Simulation summary

Q: What does DFT (PBEsol) give for wurtzite InSb in P63mc?
A: The lattice constant a is 4.600 Å, the lattice constant c is 7.568 Å, the density is 5.666 g/cm³, the mean distance to the nearest neighbour is 2.822 Å, the shortest distance from In to its first shell of neighbours is 2.822 Å and the longest distance from In to its first shell of neighbours is 2.830 Å.
Measurements on InSb (P63mc) find a = 4.571, c = 7.522 Å (nanostructure, X-ray diffraction). Measurements on InSb (cubic -43m, F-43m) find a density of 5770 kg/m³.

Q: What does GW (G₀W₀@PBEsol) give for ordered RuGe0.25Si0.75 in R3 (remark: doubtful: the step to a band edge, which was taken from another method's bands, may not hold here)?
A: The calculated band gap is 0.28 eV.